Calculated properties

Q: What does r²SCAN+D3(BJ) give for C4H7BrINS2 in Cc (at 3 GPa)?
A: The mean atomic volume is 12.0 Å³ per atom.
When C4H7BrINS2 (Cc) at ambient pressure is measured, the volume is 14.56 Å³/atom (293 K, diffraction).

Q: What does HSE06 give for SrAs2Se3S in No. 1 (ordered P1 structure with 41% unlike-atom pairs)?
A: The mean atomic volume is 29.4 Å³ per atom.